Simulation summary

[DFT (r2SCAN)] TiGe in Pnma: volume = 15.9 Å³ per atom
[r2SCAN+U] CoRh₃O₆ in Pc: volume = 10.0 Å³ per atom
[DFT (r2SCAN)] Mn2Ti3N5 in P4/mmm: volume = 9.4 Å³ per atom
[optB86b-vdW] carbon dioxide in C2: volume = 10.1 Å³ per atom [expt.: CO2 (Pa-3): volume 14.82 Å³/atom (150 K, diffraction)]
[DFT (r2SCAN)] GeSi₂O₂ in P222₁, without spin polarization: volume = 16.7 Å³ per atom
[r2SCAN+rVV10] orthorhombic lithium selenoindate: volume = 25.9 Å³ per atom
[r2SCAN+U] LaMnHfO₅ in Pc: volume = 13.2 Å³ per atom
[DFT (r2SCAN)] La2Mg3N4 in P63/mmc: volume = 15.3 Å³ per atom